DFT-PBEsol gives NiSiGe (F-43m) (using the NiAlGe cell parameters) a density of states within about 0.2 eV of the Fermi level of 0.340 states/eV per atom, a mean Fermi velocity of 7.473 10⁵ m/s, a largest spin moment on one atom of 0.000 μB, a Drude plasma energy (mean over directions) of 6.190 eV and a resistivity times mean free path, ρλ (mean over directions) of 10.97 10⁻¹⁶ Ω m².

DFT-HSE06 gives ordered Hf0.5Zr1.5GeN (P3m1) (using the HfZr3Sn2N2 cell parameters) a density of states within about 0.2 eV of the Fermi level of 0.343 states/eV per atom.

DFT-r2SCAN predicts that Mn2Bi (P4/nmm) (remark: not the ground state) has a density of states within about 0.2 eV of the Fermi level of 0.718 states/eV per atom, a spin polarisation near the Fermi level of -46.59 % and a largest spin moment on one atom of 4.167 μB.

rev-vdW-DF2 gives W3Ta (Pm-3n) (remark: doubtful) a density of states within about 0.2 eV of the Fermi level of 0.683 states/eV per atom.

vdW-DF3-opt1 predicts that ordered Ta0.5Nb0.5Pd (P4mm) has a density of states within about 0.2 eV of the Fermi level of 0.729 states/eV per atom and a mean Fermi velocity of 3.826 10⁵ m/s.

DFT-PBEsol gives Mo6RhAl (Pm-3) (remark: doubtful: the average over energy may be far from the value at the Fermi level itself, and can even change the other way) a density of states within about 0.2 eV of the Fermi level of 0.979 states/eV per atom.

DFT-PBEsol gives Pt3Pd (I4/mmm) ((001) biaxial strain, ε = -1.5%) a density of states within about 0.2 eV of the Fermi level of 1.791 states/eV per atom, a mean Fermi velocity of 3.336 10⁵ m/s, an energy relative to the unstrained cell of 5.273 meV/atom and a mean in-plane stress, positive in tension of -4.097 GPa.

DFT-r2SCAN predicts that W3Si4 (I4/mmm) has a density of states within about 0.2 eV of the Fermi level of 0.169 states/eV per atom.

DFT-PBEsol predicts that MgCd2Te3 (P-3m1) has a density of states within about 0.2 eV of the Fermi level of 0.368 states/eV per atom, a shear modulus (Hill average) of 22.88 GPa, a Young's modulus (Hill average) of 60.12 GPa, an elastic constant C11 of 83.06 GPa, an elastic constant C12 of 36.63 GPa and an elastic constant C13 of 41.94 GPa.

OFR2 predicts that HfZrSn (I4mm) (using the HfNbSn cell parameters) has a density of states within about 0.2 eV of the Fermi level of 0.556 states/eV per atom and a mean Fermi velocity of 3.077 10⁵ m/s.

HISS gives La2InCd (P4/mmm) a density of states within about 0.2 eV of the Fermi level of 0.723 states/eV per atom and a mean Fermi velocity of 2.956 10⁵ m/s.

WC gives MnFePtAl (F-43m) a density of states within about 0.2 eV of the Fermi level of 0.647 states/eV per atom, a mean Fermi velocity of 1.476 10⁵ m/s, a spin polarisation near the Fermi level of 80.53 % and a largest spin moment on one atom of 2.934 μB.

DFT-r2SCAN gives NbW (Cmme) a density of states within about 0.2 eV of the Fermi level of 0.653 states/eV per atom, a mean Fermi velocity of 5.963 10⁵ m/s, a shear modulus (Hill average) of 83.93 GPa, a Young's modulus (Hill average) of 225.4 GPa, a Poisson's ratio (Hill average) of 0.343 and a longitudinal speed of sound in a polycrystal of 5.067 km/s.

r²SCAN+rVV10 gives CoNiCuAl3 (P3m1) a density of states within about 0.2 eV of the Fermi level of 0.392 states/eV per atom, a Drude plasma energy (mean over directions) of 4.911 eV, a Drude plasma energy (in the basal plane) of 5.077 eV, a Drude plasma energy (along c) of 4.563 eV, a resistivity times mean free path, ρλ (mean over directions) of 12.53 10⁻¹⁶ Ω m² and a resistivity times mean free path, ρλ (in the basal plane) of 11.64 10⁻¹⁶ Ω m².

DFT-HSE06 predicts that AgPt2Ga (I4/mmm) has a density of states within about 0.2 eV of the Fermi level of 0.204 states/eV per atom and a mean Fermi velocity of 12.35 10⁵ m/s.

DFT-PBEsol gives ZrCo2As2 (I4/mmm) (using the ZrCo2P2 cell parameters) a density of states within about 0.2 eV of the Fermi level of 0.486 states/eV per atom, a spin polarisation near the Fermi level of -6.52 % and a largest spin moment on one atom of 0.477 μB.

v2-sregTM gives ordered Mg1.5Zn0.5Au (P4/mmm) a density of states within about 0.2 eV of the Fermi level of 0.280 states/eV per atom.

DFT-PBEsol predicts that anti-CdI2-type dititanium oxide (uniaxial strain ∥ [1-100]: +2%, transverse dimensions constant) has a density of states within about 0.2 eV of the Fermi level of 0.371 states/eV per atom, a mean Fermi velocity of 3.564 10⁵ m/s, an energy relative to the unstrained cell of 4.991 meV/atom and a uniaxial stress, positive in tension of 6.567 GPa.

DFT-r2SCAN predicts that InGa3NSb3 (Cm) has a density of states within about 0.2 eV of the Fermi level of 0.357 states/eV per atom.

DFT-HSE06 gives ScCoRhSi2 (I-4m2) a density of states within about 0.2 eV of the Fermi level of 0.284 states/eV per atom, a shear modulus (Hill average) of 101.1 GPa, a Young's modulus (Hill average) of 254.7 GPa, an elastic constant C11 of 291.7 GPa, an elastic constant C12 of 127.5 GPa and an elastic constant C13 of 108.2 GPa.

HISS predicts that CaLa2GeN (P4/mmm) has a density of states within about 0.2 eV of the Fermi level of 0.313 states/eV per atom.

DFT-PBEsol gives Ti2MoAu (Fm-3m) a density of states within about 0.2 eV of the Fermi level of 0.955 states/eV per atom and a mean Fermi velocity of 3.146 10⁵ m/s.

HSE12+SOC gives V3Mo2 (I4/mmm) a density of states within about 0.2 eV of the Fermi level of 0.739 states/eV per atom.

In the lab, MnCoGe (hexagonal Ni2In-type, P63/mmc) shows an ordered moment of 2.4 μB (for Mn, NMR). DFT-PBEsol gives hexagonal MnCoGe (P63/mmc) (+3% uniaxial strain along [11-20], other dimensions held) a density of states within about 0.2 eV of the Fermi level of 0.766 states/eV per atom, a spin polarisation near the Fermi level of -5.73 %, a largest spin moment on one atom of 2.543 μB, an energy relative to the unstrained cell of 10.93 meV/atom and a uniaxial stress, positive in tension of 9.348 GPa.